Computed values

Calculations on the (001) surface of rutile SnO2 (P42/mnm) (9.6 Å film) with GGA-PBEsol yield an ionization energy of 6.6 eV. Experiment gives SnO2 (P42/mnm) an ionisation energy of 7.9 eV.
With rVV10, we obtain for the SnS2 (110) surface (I-42d) (d_slab = 8.7 Å) an electron affinity of 5.2 eV. When SnS2 (P-3m1) is measured, the electron affinity is 4.16 eV (single crystal, 300 K, slight surface contamination, possible band bending, XPS and IPES).
Calculations on HfTaW2O8 (P-1) with LAK (remark: doubtful: it includes the strain energy of another functional's geometry) yield a formation energy of -2.6 eV per atom.
Calculations on Ga2AsSb (Pmm2) with GGA-PBE yield a lattice constant a of 4.236 Å, a lattice constant b of 12.76 Å and a lattice constant c of 5.972 Å.
With vdW-DF-cx, we obtain for CuO (P4_2/mmc) a density of states within about 0.2 eV of the Fermi level of 0.559 states/eV per atom and a mean Fermi velocity of 2.957 10⁵ m/s.
Calculations on Ge2BiSbTeSe4 (Cm) with LDA yield a volume of 26 Å³ per atom.
With LDA, we obtain for V_Se^0 (site 1 of 3) in a sheet of HfSSe (supercell of 27 atoms) a calculated widest gap near the Fermi level of 0.861 eV and a calculated gap between filled and empty levels of 0.000 eV.
With GGA-PBEsol, we obtain for In2Al2AsPBi2 (Cmm2) a volume of 29 Å³ per atom.
Calculations on the Ga2PAs (11-20) surface (P3m1) (d_slab = 7.8 Å) with revPBE yield an electron affinity of 3.6 eV.
Calculations on defect chalcopyrite HgGa2Se4 with r²SCAN yield a lattice constant a of 5.809 Å and a lattice constant c of 10.85 Å. Measurements on it find a = 5.715, c = 10.78 Å (defect chalcopyrite, 298 K).
Calculations on the GaAl2AsSb2 (010) surface (Imm2) (d_slab = 19.1 Å) with GGA-PBE yield a calculated band gap of 0.5 eV.
With LDA, we obtain for As_Sn in hexagonal diamond Sn (P6_3/mmc) (doped with 2.78% arsenic) a density of states within about 0.4 eV of the Fermi level of 0.164 states/eV per atom.
With GGA-PBEsol, we obtain for the (100) surface of TiNiGeSi (Pmn21) (3.8 Å film) a surface energy of 1.4 J/m².
Calculations on tetragonal BaTiO3 with GGA-PBE yield a lattice constant a of 3.985 Å, a lattice constant c of 4.203 Å, a density of 5.801 g/cm³, a mean distance to the nearest neighbour of 2.086 Å and a mean distance from Ba to its 12 nearest neighbours of 2.874 Å. In the lab, it shows a = 3.994, c = 4.033 Å (tetragonal perovskite, XRD) and a density of 6.02 g/cm³ (300 K).
Calculations on ZnO with GGA-PBEsol yield a lattice constant a of 3.237 Å and a lattice constant c of 5.227 Å. Experimentally, ZnO (P63mc) has a = 3.252, c = 5.203 Å.
Calculations on the (100) surface of CoNiAl2 (Pmma) (8.1 Å film) with r²SCAN yield a work function of 4.9 eV.
Calculations on InGe29Si6 (P31m) with r²SCAN yield a lattice constant a of 6.878 Å and a lattice constant c of 19.80 Å.
With SevenNet-0 (machine-learned potential), we obtain for BaAg2SnS4 (I222) a volume of 26 Å³ per atom. As measured, it has a volume of 24.78 Å³/atom (diffraction).
Calculations on the NbW3 (010) surface (Cmmm) (d_slab = 6.7 Å) with GGA-PBEsol yield a mean distance to the nearest neighbour of 2.705 Å, a distance between the film's outermost nuclei of 4.633 Å and a shortest distance between two atoms of 2.671 Å.
Calculations on WMoN2 (P3m1) with r²SCAN (remark: doubtful: it includes the strain energy of another functional's geometry) yield a formation energy of -0.4 eV per atom.
With GGA-PBEsol, we obtain for Si_C^0 (next to 1 Si and 3 Ti) in TiSiC2 (R3m) (64-atom supercell, -1% in-plane biaxial strain, (0001)-oriented in the ordered crystal's frame, pure-element reservoirs) a formation energy of 3.1 eV.
Calculations on the (110) surface of Fe3Ni2 (I4/mmm) (7.1 Å film) with EAM (force field) yield a surface energy of 1.7 J/m².
With HSE, we obtain for HfTiO4 (Pmma) a calculated band gap of 3.5 eV. When HfTiO4 (orthorhombic, Pbcn) is measured, the optical gap is 3.42 eV (film, annealed, indirect allowed transition, XPS Hf:Ti 0.38:0.62, optical absorption).
With HSE06@PBE, we obtain for the CsTlClBr (110) surface (P4mm) (d_slab = 10.3 Å) a calculated smallest direct gap of 3.964 eV.